Formula	Symmetry	Case	experimental value	Functional	Remark	Result
Co2Pt2Ni3	C2/m	-	-	v2-sregTM	-	N(E) within ~0.4 eV of EF 1.104 states/eV per atom; spin polarisation near the Fermi level -67.90 %; largest local magnetic moment (spin contribution) 1.848 μ_B
Co2PdSi2	P4/mbm	(100) facet, 6.6-Å-thick slab	-	vdW-DF-C09	-	N(E) within ~0.2 eV of EF 0.740 states/eV per atom; spin polarisation near the Fermi level -14.65 %; largest local magnetic moment (spin contribution) 0.729 μ_B
ordered HfTaSeTe2.5S0.5	Cm	-	-	rVV10	doubtful: the cells may differ in a second way, such as a distortion that only some of them made, so their differences needn't come from the stated change	N(E) within ~0.4 eV of EF 0.435 states/eV per atom; ΔE_mix vs. Pm HfTaSeTe3 and Pm HfTaSeS3 3.278 meV per atom
B1 gallium mononitride	-	Pt incorporated on the Ga sublattice, 1-in-27 replacement	-	rev-vdW-DF2	doubtful: it includes the strain energy of another functional's geometry	energy of substitution 2.5 eV
ordered Cd0.5Zn0.5Se0.25Te0.75	P-4m2	Cl incorporated on the Te sublattice (next to 2 Cd and 2 Zn), 1-in-12 replacement	-	HSE	-	calculated largest spacing between adjacent energy levels near the Fermi level 1.251 eV; calculated gap between the highest occupied and lowest unoccupied levels 0.000 eV
Sr2B2S5	P1	-	-	HSE	-	calculated largest spacing between adjacent energy levels near the Fermi level 3.728 eV; calculated gap between the highest occupied and lowest unoccupied levels 3.728 eV
Mg7CuSi4	Cm	pair arrangement: intermediate	-	r²SCAN	-	N(E) within ~0.4 eV of EF 0.261 states/eV per atom
ordered AgSnSi0.5Ge0.5Se4	C2	-	-	HSE12	-	volume per atom 30 Å^3/atom
CaPt7Bi2P2	I4/mmm	-	-	HSEsol	-	N(E) within ~0.4 eV of EF 0.287 states/eV per atom
ordered Ge0.125Si0.875	R-3m	-	-	SCAN	-	N(E) within ~0.4 eV of EF 0.440 states/eV per atom
CsFeGaF6	P312	neutral interstitial O atom, simulation box of 27 atoms	-	r²SCAN	-	net magnetic moment of the simulation cell (spin only) 14 μ_B; largest local magnetic moment (spin contribution) 3.901 μ_B
SrMg6Zn4	P-6m2	neutral Mg interstitial, 33-atom cell	-	rev-vdW-DF2	-	N(E) within ~0.4 eV of EF 0.372 states/eV per atom
Cd7ZnS2Se6	Pm	neutral Se vacancy (site 5 of 6), 32-atom cell	-	HSE	-	calculated largest spacing between adjacent energy levels near the Fermi level 1.530 eV; calculated gap between the highest occupied and lowest unoccupied levels 1.530 eV
Pd2Au4In3	C2/c	(001) facet, 10.2-Å-thick slab	-	MS-B86bl	doubtful: it includes the strain energy of another functional's geometry	specific surface energy 0.7 J m-2
TbFe2Si2	I4/mmm	neutral N interstitial, 25-atom cell	-	GGA-PBEsol	not the ground state	N(E) within ~0.4 eV of EF 1.652 states/eV per atom; spin polarisation near the Fermi level -57.50 %; net magnetic moment of the simulation cell (spin only) 30.75 μ_B; largest local magnetic moment (spin contribution) 5.959 μ_B
PdGeS	Pca21	P incorporated on the Ge sublattice, 1-in-8 replacement	-	SCAN+rVV10	doubtful: it includes the strain energy of another functional's geometry	energy of substitution 0.4 eV
ilmenite-type zinc metatitanate	-	Rh incorporated on the Ti sublattice, 1-in-8 replacement	-	GGA-PBEsol	-	net magnetic moment of the simulation cell (spin only) 0.999 μ_B; largest local magnetic moment (spin contribution) 0.528 μ_B
La2Cu3AuAs4	C222	P incorporated on the As sublattice (site 3 of 3), 1-in-12 replacement	-	optPBE-vdW	doubtful: it includes the strain energy of another functional's geometry	energy of substitution -0.1 eV
silver iron oxide	C2/c	-	-	GGA-PBEsol	-	net magnetic moment μ 0.3 μB/atom
In3Al4As7	Cm	neutral missing As atom (site 4 of 7), simulation box of 42 atoms	-	HSE	doubtful: a missing or small moment may come from starting with too little spin, or none	calculated largest spacing between adjacent energy levels near the Fermi level 0.269 eV; calculated gap between the highest occupied and lowest unoccupied levels 0.000 eV
Y2PdGe	P21/m	(010) facet, 12.8-Å-thick slab	-	DFT-LDA	-	N(E) within ~0.2 eV of EF 0.466 states/eV per atom
ordered Hf0.25Zr0.75Sb0.5P0.5	P3m1	Br incorporated on the P sublattice (next to 3 Hf and 3 Zr), 1-in-8 replacement	-	GGA-PBEsol	-	energy of substitution 2.6 eV
Sr3NiPtO6	R-3c	-	a = 9.583, c = 11.155 Å (K4CdCl6-derived rhombohedral, ceramic, hexagonal setting, x-ray diffraction)	r²SCAN	-	a-axis length 9.580 Å; c-axis length 11.20 Å
Fe3InSn2	Cmmm	-	-	r2SCAN+rVV10	not the ground state	N(E) within ~0.4 eV of EF 0.484 states/eV per atom; spin polarisation near the Fermi level -30.41 %; largest local magnetic moment (spin contribution) 2.495 μ_B
Ti4WRu3	P4/mmm	-	-	HSE	-	calculated bandgap 0.0 eV
In3Ga3Se5Te	P3m1	Cd incorporated on the In sublattice (site 3 of 3), 1-in-9 replacement	-	r2SCAN+D3(BJ)	-	calculated largest spacing between adjacent energy levels near the Fermi level 0.462 eV; calculated gap between the highest occupied and lowest unoccupied levels 0.000 eV
Y2CI2	R-3m	sheet, 1 layer	-	rVV10	-	electron effective mass m* 0.33 m0
defect chalcopyrite HgAl2S4	-	Si incorporated on the Al sublattice (site 1 of 2), 1-in-10 replacement	-	r²SCAN	-	energy of substitution 2.7 eV
Ti3Zn2N	P4132	-	-	r²SCAN	-	a-axis length 6.811 Å; ρ 6.061 g cm⁻³; ⟨dNN⟩ 2.251 Å; minimum distance between any two atoms 2.120 Å
discandium trisulfide	Fddd	(010) facet, 10.3-Å-thick slab	-	DFT-LDA	-	ionization potential (IP) 5.8 eV
gray antimony (Sb)	-	substitutional Fe, 1-in-32 replacement	-	r²SCAN	-	energy of substitution 2.5 eV
Ga2BAs2Sb	Imm2	(100) facet, 5.8-Å-thick slab	-	GGA-PBEsol	-	E_vac − E_CBM 5.0 eV